Calculated properties

Formula, Space group, System, Method, Formation enthalpy [eV atom⁻¹], experiment
K2NaOBr, P4/mmm, -, r2SCAN meta-GGA, -1.52, -
copper scandium selenide (Cu3ScSe3), "R-3, rhombohedral", -, r2SCAN meta-GGA, -0.78, -
intermetallic BaMg2Cu2, "C2/m, monoclinic", -, r2SCAN meta-GGA, -0.05, -
Cu4ZnAl, P3m1, -, r2SCAN meta-GGA, -0.15, -
intermetallic Fe2Be, "I4/mcm, tetragonal", -, r2SCAN meta-GGA, -0.06, -
intermetallic Ti4TaRe, "P4/mmm, tetragonal", -, r2SCAN meta-GGA, -0.10, -
silver magnesium indium telluride (AgMg2InTe4), "I-42m, tetragonal", -, r2SCAN meta-GGA, -0.71, -
Hf6ON, R-3, -, r2SCAN meta-GGA, -1.25, -
molybdenum iron silicide (Mo4Fe4Si7), "I4/mmm, tetragonal", -, r2SCAN meta-GGA, -0.32, -
gallium bismuth antimonide (Ga8Bi7Sb), "F-43m, cubic", -, r2SCAN+rVV10, -0.02, -
SrV3O7, Pmmn, -, HSE06 hybrid DFT, -2.82, -
Ba2H3Br, "P-3m1, trigonal", -, r2SCAN meta-GGA, -1.16, -
alpha-quartz SiO2, -, -, r2SCAN+rVV10, -3.06, "formation enthalpy -910.6 kJ/mol (298.15 K, CODATA key value)"
Sc6SbSe4, Cmcm, -, r2SCAN meta-GGA, -1.53, -
BaAl(BO3)F2, "P-62c, hexagonal", -, r2SCAN meta-GGA, -3.45, -
intermetallic Zr2TcAl3, "P6_3/mmc, hexagonal", -, r2SCAN meta-GGA, -0.61, -
strontium cadmium arsenide (SrCd2As2), "P-3m1, trigonal", -, r2SCAN+rVV10, -0.78, -
MoSi2-type Ti2Zn, I4/mmm, -, r2SCAN meta-GGA, -0.18, -
titanium oxide (TiO2), "P-31m, trigonal", -, r2SCAN+U, -3.21, TiO2 (TiO2 type): formation enthalpy -945 kJ/mol
zirconium tungsten oxide (ZrWO4), "P2/c, monoclinic", -, r2SCAN meta-GGA, -2.72, -
PdCrTiO6, P42nm, -, r2SCAN+U, -1.94, -
lead hafnium zirconium oxide (Pb2HfZrO6), "Cm, monoclinic", -, r2SCAN meta-GGA, -2.73, -
molybdenum iridium silicide (MoIrSi), "Pnma, orthorhombic", -, r2SCAN meta-GGA, -0.57, -
lutetium osmium gallium antimonide (Lu3Os3Ga8Sb), "Pm-3m, cubic", -, r2SCAN0, -0.64, -
nickel tantalum oxide (NiTa2O6), "P4_2/mnm, tetragonal", -, HSE06 hybrid DFT, -2.65, -
B4 ZnO, -, -, r2SCAN+rVV10, -1.67, "formation enthalpy -348.3 kJ/mol (zincite, 298 K)"
HgCd2Te3, Cc, -, r2SCAN meta-GGA, -0.44, -
nickel platinum germanide (NiPtGe2), "P2_1/m, monoclinic", -, r2SCAN meta-GGA, -0.38, -
1T-ZrS2, "P-3m1, trigonal", non-spin-polarized, r2SCANh, -1.84, "ZrS2 (α, P-3m1): formation enthalpy -577.39 kJ/mol, or -1.9948 eV/atom (298 K)"
palmierite-type Ba3Nb2O8, R-3m, -, r2SCAN meta-GGA, -3.16, -
K2C2O4, "Pbam, orthorhombic", -, r2SCAN meta-GGA, -1.68, "formation enthalpy -1347 kJ/mol, or -1.745 eV/atom (powder, 298.15 K, solution calorimetry)"
intermetallic Zr6Rh7Al16, "Fm-3m, cubic", -, r2SCAN meta-GGA, -0.90, -